Simulation summary

crystal	symmetry	case	functional	remark	result	measured
PtNiTe2	P-3m1	point defect Te_Pt (q = 0), 36-atom cell	DFT (PBE)	-	density of states within about 0.4 eV of the Fermi energy 0.621 states/eV per atom	-
MnP-type MoAs	-	-	PW91	-	calculated E_g 0.0 eV	-
Sn7S2Se5	C2/m	(110) surface, 8.1 Å film	DFT (PBE)	-	electron affinity 4.1 eV	-
PbO	-	point defect Al_Pb in a sheet, 25% Al	DFT (PBEsol)	-	net μ_spin per cell 1 μ_B; largest atomic spin magnetic moment 0.057 μ_B	-
CsSrCl3	Cmcm	(110) surface plane, 4.1 Å film	PBE+D3	-	valence band maximum below the vacuum level 6.2 eV	-
cristobalite-type GeO2	P4_12_12	(001) surface plane, 5.5 Å film	HSE06@PBE	-	calculated E_g^dir 3.908 eV	bulk GeO2 (rutile, P42/mnm): band gap 4.68 eV (10 K, optical absorption)
Ga2Al2As3Sb	C2	P substituting for As (site 1 of 2), 1 in 12	DFT (PBEsol)	-	lattice parameter along the a axis 12.87 Å; unit-cell edge length b 5.783 Å; unit cell dimension c 5.784 Å; average distance from the dopant site to its 4 nearest neighbors 2.383 Å; volume change per atom -0.756 %	-
Ga3Te2S	-	sheet	HSE06@PBE	-	valence band maximum below the vacuum level 5.9 eV	-
Ru	Fm-3m	-	DFT (LDA)	-	lattice parameter along the a axis 3.746 Å	-
ordered In0.5Ga0.5S0.25Se0.75	Cm	sheet, 1 layer	PBE+D3(BJ)	doubtful	electron affinity 4.4 eV	-
Te	Pm-3m	-	optB88-vdW	-	calculated E_g 0.0 eV	Te (trigonal): band gap 0.32 eV (low (cryogenic) temperature)
SnPt3S2Se6	P3m1	point defect Vac_Se (q = 0) (site 5 of 6), 36-atom cell, from the pure elements	PBE+D3(BJ)	doubtful: it relaxed to a cell whose proportions differ from the given one's by over 8%	defect formation energy 2.1 eV	-